With optB88-vdW, we obtain for InKClBr in Amm2 a conduction-band effective mass of 0.37 mₑ. Experimentally, unstrained Fe2As (P4/nmm) has a volume of 13.10 Å³/atom (diffraction). With PET-OMat-S (machine-learned potential), we obtain for Cu2Sb-type diiron arsenide (biaxial ε_∥ = +1.5%, (001) plane) a V/N of 13.6 Å³ per atom. Calculations on AlBC in P-6m2 with MS2 yield a density of states N(E) averaged over approximately E_F ± 0.2 eV of 0.162 states/eV per atom and a ⟨v_F⟩ of 10.46 10⁵ m/s. With PBEsol, we obtain for antiperovskite Ti3InC in Pm-3m a density of states N(E) averaged over approximately E_F ± 0.2 eV of 0.672 states/eV per atom, an isotropically averaged Drude plasma energy of 2.833 eV and a direction-averaged resistivity scaling figure of merit (ρ_0λ) of 16.06 10⁻¹⁶ Ω m². With revTPSS, we obtain for magnesium germanium nitride (MgGeN2) in P2_1/c (biaxial ε_∥ = +1%, (010) plane) (remark: doubtful) a reciprocal of the direction-averaged inverse hole effective mass of 0.916 mₑ. With PBE+U, we obtain for VNiTl2O4 in Imma a unit-cell edge length a of 6.501 Å, a unit-cell edge length b of 7.065 Å and a c of 9.580 Å. Calculations on Hf2S3Se in P3m1 with r2SCAN (remark: doubtful: it includes the strain energy of another functional's geometry) yield an E_f of -1.75 eV/atom. Calculations on MgCuSe2 in R3m (+2% [0001] uniaxial strain) with PBEsol yield a V/N of 22.9 Å³ per atom.